First-principles data

At the N12 level, Sc<sub>4</sub>ZrFe<sub>5</sub> intermetallic (P4/mmm) (at 6 GPa) (remark: doubtful) shows a spin polarization P close to the Fermi level of -49.62 %.
According to MACE-MPA-0 (machine-learned potential), Zr<sub>2</sub>CoNiPb<sub>2</sub> intermetallic (P-4m2) has a G<sub>VRH</sub> of 52.69 GPa, a VRH-averaged elastic modulus E of 138.3 GPa, a C<sub>11</sub> of 195.5 GPa, a C<sub>12</sub> of 91.84 GPa, a C<sub>13</sub> of 85.59 GPa and a C<sub>33</sub> of 190.7 GPa.
At the rev-vdW-DF2 level, SnGe2S3 (P21/m) shows a calculated direct band gap of 0.541 eV.
At the rev-vdW-DF2 level, ReTe<sub>2</sub>Cl<sub>12</sub> (P-1) shows a calculated band gap E<sub>g</sub> of 0.6 eV.
At the HSE06 level, Al<sub>2</sub>In<sub>3</sub>Sb<sub>2</sub>As<sub>3</sub> (Imm2) (+1% biaxial strain in the (010) plane) shows a calculated band gap E<sub>g</sub> of 0.6 eV.
At the r2SCAN level, CoNiCu intermetallic (P4/nmm) shows a mean atomic volume of 11 Å³/atom.
According to MACE-MPA-0 (machine-learned potential), KTaO2 (P63/mmc) has a formation energy from the elements of -2.0 eV atom⁻¹.
At the GW (G₀W₀@r2SCAN) level, Zn<sub>2</sub>Cd<sub>4</sub>S<sub>3</sub>Te<sub>3</sub> (Cm) (+0.5% biaxial strain in the (001) plane) shows a calculated band gap E<sub>g</sub> of 1.2 eV.
According to optB88-vdW, GeIn<sub>2</sub>Te<sub>4</sub> (R-3m) (on the lattice of GeBi2Te4) has a density of electronic states g(E) within roughly 0.2 eV on either side of the Fermi level of 0.235 states/eV per atom.
According to HSE06+D3, C<sub>6</sub>H<sub>11</sub>NO<sub>2</sub> (Pna2<sub>1</sub>) (at 2 GPa) has a calculated direct band gap of 6.541 eV and a reciprocal of the direction-averaged inverse hole effective mass of 1.789 m_e.
At the vdW-DF2 level, mu-Co<sub>7</sub>Nb<sub>6</sub> (+2% uniaxial strain along [0001]) shows a calculated band gap E<sub>g</sub> of 0.0 eV.
At the r2SCAN+SOC level, WCo<sub>4</sub>Al<sub>5</sub> intermetallic (P4/mmm) (remark: doubtful: the cells may be in different spin or electronic states, so their differences needn't come from the stated change) shows a density of electronic states g(E) within roughly 0.2 eV on either side of the Fermi level of 0.332 states/eV per atom.
According to HSE06, Al<sub>2</sub>Zn<sub>3</sub>S<sub>5</sub>Se (R3) (+1% biaxial strain in the (0001) plane) has a lattice strain perpendicular to the (0001) planes of -0.522 %.
According to r2SCAN, FeCo2Ni (I4/mmm) has a mean atomic volume of 11 Å³/atom.
At the r2SCANh level, H3PO4 (Cm) shows a calculated direct band gap of 7.972 eV.
According to r2SCAN, Ca<sub>2</sub>Ag<sub>8</sub>BiSb (calcium silver bismuth antimonide) (P-4m2) (+4.5% shear strain between [100] and [001]) has a density of electronic states g(E) within roughly 0.4 eV on either side of the Fermi level of 0.335 states/eV per atom, a strain energy of 3.777 meV/atom and a τ<sub>shear</sub> of 1.235 GPa.
According to LDA, RhN2 (Pnnm) (+0.8% uniaxial strain along [010]) has a density of electronic states g(E) within roughly 0.2 eV on either side of the Fermi level of 0.537 states/eV per atom.
According to PBEsol, Rh<sub>5</sub>Ni<sub>2</sub> intermetallic (I4/mmm) (at 2 GPa) has a cell length a of 2.651 Å, a lattice parameter c of 25.01 Å, a density ρ of 11.94 g/cm3, a ⟨d<sub>NN</sub>⟩ of 2.554 Å, a shortest Rh–X distance (X in the first shell) of 2.537 Å and a longest Rh–X distance (X = first-shell neighbor) of 2.669 Å.
According to optB88-vdW, 1T-SnSe2 (P-3m1) has a mean atomic volume of 27 Å³/atom. In the lab, it shows a volume of 25.74 Å³/atom (diffraction).
According to PBEsol, Pb<sub>3</sub>Sn<sub>3</sub>C<sub>4</sub>Ge<sub>2</sub> (Pmm2) (-3% uniaxial strain along [100]) has a mean atomic volume of 21 Å³/atom.
According to r2SCAN, Ru<sub>2</sub>CoNiSi<sub>4</sub> (ruthenium cobalt nickel silicide) (Cmmm) has a mean atomic volume of 12 Å³/atom.
At the PBEsol level, Cr<sub>8</sub>Co intermetallic (I4/mmm) (+1.2% uniaxial strain along [100]) shows a lattice parameter c of 2.811 Å, a density ρ of 7.849 g/cm3, a ⟨d<sub>NN</sub>⟩ of 2.421 Å, a shortest Cr–X distance (X in the first shell) of 2.403 Å, a longest Cr–X distance (X = first-shell neighbor) of 2.457 Å and a ⟨ε<sub>⊥</sub>⟩ of -0.334 %.
At the HSE06 level, CoTeCl (C2/m) shows a calculated direct band gap of 1.944 eV.
At the HSE06 level, CsMgP (cesium magnesium phosphide) (P4/nmm) shows a calculated direct band gap of 2.146 eV, a G<sub>VRH</sub> of 16.14 GPa, a VRH-averaged elastic modulus E of 37.43 GPa, a C<sub>11</sub> of 65.91 GPa, a C<sub>12</sub> of 6.81 GPa and a C<sub>13</sub> of 10.42 GPa.